{"formula": "AlCu4", "sg": "Cmmm, orthorhombic", "xc": "PBEsol", "mean atomic volume [Å³/atom]": 13}
{"formula": "ordered Sc0.5Al0.5N", "sg": "I4_1/amd, tetragonal", "case": "-4.5% isotropic strain within the (110) plane", "xc": "r2SCAN+rVV10", "strain-induced change in total energy [meV per atom]": 79.99, "mean in-plane stress σ∥ (positive = tensile) [GPa]": -30.21}
{"formula": "TaRb3SeTe3", "sg": "R3m, rhombohedral", "xc": "r2SCAN", "mean atomic volume [Å³/atom]": 42}
{"formula": "NbZrAs", "sg": "I4/mmm, tetragonal", "case": "-1.6% isotropic strain within the (001) plane", "xc": "HSE06", "remark": "without LO-TO splitting", "top zone-centre optical mode [cm^-1]": 298}
{"formula": "RhMgCsCl6", "sg": "P312, trigonal", "xc": "PBEsol", "remark": "without LO-TO splitting", "top zone-centre optical mode [cm^-1]": 339}
{"formula": "Mg2ZrIn", "sg": "P4/mmm", "xc": "PBEsol", "formation energy [eV atom⁻¹]": -0.2}
{"formula": "Mg4ZnHgO6", "sg": "C2/m", "xc": "HSE06", "crystallographic density Dx [g cm⁻³]": 6.167, "avg. NN distance rNN [Å]": 2.063, "a-axis lattice constant [Å]": 5.321, "lattice constant b [Å]": 9.285, "c [Å]": 5.313, "β (conventional cell) [degrees]": 109.6}
{"formula": "Zn4Ni3Hf", "sg": "I4/mmm, tetragonal", "xc": "LDA", "electronic density of states near the Fermi level (within about 0.2 eV) [states/eV per atom]": 0.463}
{"formula": "Cu2PtNi", "sg": "C2/m, monoclinic", "xc": "r2SCAN+rVV10", "magnetic moment per atom [μB per atom]": 0.1}
{"formula": "AgPdN2", "sg": "R-3m, rhombohedral", "xc": "PBEsol", "orientation-averaged ρλ product [10⁻¹⁶ Ω m²]": 9.294, "(ρλ)_ab [10⁻¹⁶ Ω m²]": 8.919, "c-axis resistivity scaling figure of merit (ρ0λ) [10⁻¹⁶ Ω m²]": 10.15, "isotropic Poisson ratio (VRH)": 0.399, "polycrystalline longitudinal elastic wave velocity vl [km s⁻¹]": 5.290, "polycrystalline shear wave velocity [km s⁻¹]": 2.166}
{"formula": "K2PtCl6-type rubidium hexachloroplumbate", "case": "using the Rb2PoCl6 cell parameters", "xc": "LDA", "calculated energy gap [eV]": 0.5}
{"formula": "Cd2BeS3", "sg": "P3m1, trigonal", "xc": "PBEsol", "lowest optical-branch frequency at the BZ center (negative for an imaginary mode) [cm^-1]": 28.16, "direction-averaged optical dielectric constant": 6.084, "n∞ (orientational average)": 2.467}
{"formula": "B19 IrMo", "case": "+1% isotropic strain within the (001) plane", "expt.": "unstrained IrMo (Pmma): volume = 14.64 Å³/atom (diffraction)", "xc": "HSE06", "mean atomic volume [Å³/atom]": 15}
{"formula": "A15 V3As", "xc": "MACE-MPA-0 (machine-learned potential)", "formation energy [eV atom⁻¹]": -0.4}
{"formula": "GaRuGe", "sg": "F-43m, cubic", "xc": "PBEsol", "formation energy [eV atom⁻¹]": -0.1}
{"formula": "BiNbO4 (bismuth niobate)", "sg": "Cmc2_1, orthorhombic", "case": "uniaxial strain ε = +2.25% along [010]", "expt.": "unstrained BiNbO4 (phase not stated): density = 7.297 g/cm³ (from XRD lattice parameters)", "xc": "r2SCAN", "a-axis lattice constant [Å]": 3.901, "lattice constant b [Å]": 15.44, "c [Å]": 5.641, "crystallographic density Dx [g cm⁻³]": 7.151, "avg. NN distance rNN [Å]": 2.019, "shortest Bi–neighbor distance in the first coordination shell [Å]": 2.265}